DFT results

Calculations on ZnCdMgO3 (P3m1) (uniaxial ε_[1-100] = +1.5%, ε_⊥ = 0) with mBJ yield a calculated E_g of 2.21 eV.

Calculations on TaNbCo4Al6 (I4/mmm) (+0.5% biaxial strain in the (100) plane) with r2SCAN yield a unit-cell edge length c of 19.52 Å, a mass per unit volume of 7.108 g/cc, a nearest-neighbor distance averaged over all atoms of 2.509 Å, a shortest Co–neighbor distance in the first coordination shell of 2.440 Å, a longest Co bond length in the first coordination shell of 2.470 Å and a relative change in the (100) interplanar spacing of -0.380 %.

With r2SCAN, we obtain for YNaSeTe (I2_12_12_1) (remark: doubtful: it relaxed to a cell whose proportions differ from the given one's by over 8%) a static k value of 9.8.

Calculations on Zr4RhGe (I422) with r2SCAN (remark: doubtful) yield an intraband plasma frequency ω_p (E ∥ ab) of 1.756 eV.

With PET-OMAD-S (machine-learned potential), we obtain for SnYLa2N (P4/mmm) an enthalpy of formation of -1.03 eV atom⁻¹.

With PET-OMAD-S (machine-learned potential), we obtain for Ge3SiO8 (C2/m) a cell volume per atom of 9.0 A^3/atom.

Calculations on TiTa2W3 (P2/m) with EAM (force field) yield an arithmetic mean of the Voigt and Reuss shear moduli of 98.15 GPa, a Hill Young's modulus E_H of 256.4 GPa, a Poisson's ratio from the Hill-averaged bulk and shear moduli of 0.306, a longitudinal sound velocity v_l (polycrystalline) of 4.702 km s⁻¹, a polycrystalline transverse sound velocity of 2.486 km s⁻¹ and an elastic-constant Debye temperature T_D of 323.4 K.

Calculations on AgCuB2S2Se2 (C2) (-0.8% (010) biaxial strain) with r2SCAN yield a calculated direct gap E_g,dir of 2.120 eV.

With HSE06, we obtain for α-zinc pyrovanadate (C2/c) (uniaxial ε_[001] = -1.5%, ε_⊥ = 0) a calculated direct gap E_g,dir of 4.340 eV, a strain energy of 1.577 meV/atom and an applied uniaxial stress (σ > 0 for tension) of -2.442 GPa.

With PBEsol, we obtain for HfSc2N2 (Immm) a cell volume per atom of 13.6 A^3/atom.

With r2SCAN, we obtain for AlGaNa2O4 (I-4) a cell volume per atom of 12.5 A^3/atom.

With HSE06, we obtain for Ag3Ru3MoW (Amm2) (lattice parameters set to WMoRu3Ir3 values) a calculated E_g of 0.00 eV.

With r2SCAN+D3(BJ)-ATM, we obtain for AlCa3O4F (I4/mcm) a cell volume per atom of 12.0 A^3/atom.

With PBEsol, we obtain for PtMn3 (Pm-3m) ((110)-plane biaxial strain: +3%, cell clamped out of plane) (remark: doubtful) a nearest-neighbor distance averaged over all atoms of 2.540 Å, a shortest Mn–neighbor distance in the first coordination shell of 2.540 Å and a longest Mn bond length in the first coordination shell of 2.616 Å.

Calculations on PtRuZrSc (I-4m2) with HSE06 yield a cell volume per atom of 17.4 A^3/atom.

With GAM, we obtain for Tl4As3Bi (P-43m) a bulk modulus of 25 GPa.

Calculations on TlKS2 (P-6m2) with PBEsol (remark: without LO-TO splitting) yield a highest phonon wavenumber at q = 0 (without LO–TO splitting) of 473 1/cm.

With rev-vdW-DF2, we obtain for InScS2 (P6_3/mmc) a relative energy E_rel (reference: R3m structure) of -14.25 meV/atom.

Calculations on InSc2Y3N6 (C2/m) with r2SCAN+D3(BJ)-ATM yield an enthalpy of formation of -1.70 eV atom⁻¹.

With HSE06, we obtain for Ga7N2P2As3 (R3m) (+1.5% (0001) biaxial strain) a cell volume per atom of 19.2 A^3/atom.

Experiment gives unstrained In (I4/mmm) a volume of 26.02 Å³/atom (diffraction). Calculations on In (I4/mmm) (-1% uniaxial strain along [001]) with BLYP yield a cell volume per atom of 31.7 A^3/atom.

Calculations on MgCd2Se3 (P-3m1) with revM11 yield a calculated E_g of 5.22 eV.

Calculations on Al2Ga4PSb5 (P3m1) with SG4 yield an enthalpy of formation of -0.07 eV atom⁻¹.

With HSE06, we obtain for Cd2Pt (Fm-3m) a near-Fermi-level density of states (DOS, window half-width ≈ 0.2 eV) of 0.262 states/eV per atom and a Fermi velocity averaged over the Fermi surface of 12.69 10⁵ m/s.

Calculations on CaBa2GeTe4 (P2/m) with rSCAN (remark: doubtful: it includes the strain energy of another functional's geometry) yield an enthalpy of formation of -1.43 eV atom⁻¹.

With r2SCAN, we obtain for NbW3 (Pmm2) a mass per unit volume of 16.07 g/cc, a nearest-neighbor distance averaged over all atoms of 2.616 Å, a unit cell dimension a of 5.104 Å, a lattice constant b of 5.117 Å, a unit-cell edge length c of 5.098 Å and a mean distance between the Nb site and its first-shell neighbors of 2.917 Å.

Calculations on MoTiW2Se8 (Pmm2) (sheared by +0.75% between the [010] and [100] axes) with HSEsol+SOC yield a calculated E_g of 0.00 eV.

With WC, we obtain for ZnCu2Mg (P4/mmm) a near-Fermi-level density of states (DOS, window half-width ≈ 0.2 eV) of 0.264 states/eV per atom.

With PET-MAD-S 1.6 (machine-learned potential), we obtain for Ge3Si7 (Imm2) an arithmetic mean of the Voigt and Reuss shear moduli of 51.13 GPa, a Hill Young's modulus E_H of 126.9 GPa, a Poisson's ratio from the Hill-averaged bulk and shear moduli of 0.241, a calculated Vickers hardness (empirical relation) of 7.721 GPa, a longitudinal sound velocity v_l (polycrystalline) of 6.745 km s⁻¹ and a polycrystalline transverse sound velocity of 3.940 km s⁻¹.

Calculations on RbNa2CuS2 (I4/mmm) with PBEsol yield an enthalpy of formation of -0.88 eV atom⁻¹.

In experiments on CaZnOS (P63mc), the band gap is 3.7 eV (experimental value quoted from Sambrook et al. 2007). With LDA, we obtain for CaZnOS (P63mc) a calculated E_g of 2.57 eV.

With PBEsol+DMFT, we obtain for TlMgRhI6 (P312) a long-time d-shell moment in the paramagnet (maximum over sites) of 0.000 μB and a largest instantaneous d-shell moment m_inst of 1.120 μB.